Benchmark for CdMoTeO6 (P-421m)

Volume: calculated: r²SCAN+D4 14 Å³/atom; PBE 15.03 Å³/atom; rVV10 14.44 Å³/atom; vdW-DF2 15.43 Å³/atom; PBE0 14.48 Å³/atom; PBEsol 13.86 Å³/atom; r²SCANh 14.09 Å³/atom; r²SCAN 14.17 Å³/atom; LDA 13.16 Å³/atom; PBE+D3(BJ) 14.15 Å³/atom; HSE06 14.44 Å³/atom; MS2 14.08 Å³/atom; optB86b-vdW 14.07 Å³/atom; BEEF-vdW 15.4 Å³/atom | lab: 14.07 Å³/atom (293 K, diffraction); 14.05 Å³/atom (diffraction)
Density: calculated: r²SCAN+rVV10 5.76 g/cm³; PBE+D3(BJ) 5.632 g/cm³; rev-vdW-DF2 5.637 g/cm³; r²SCAN+U+rVV10 5.76 g/cm³; r²SCAN+D4 5.69 g/cm³; r²SCAN+D3(BJ) 5.741 g/cm³; r²SCAN 5.62 g/cm³; PBE 5.3 g/cm³ | lab: 5.59 g/cm³ (tetragonal, directly measured density)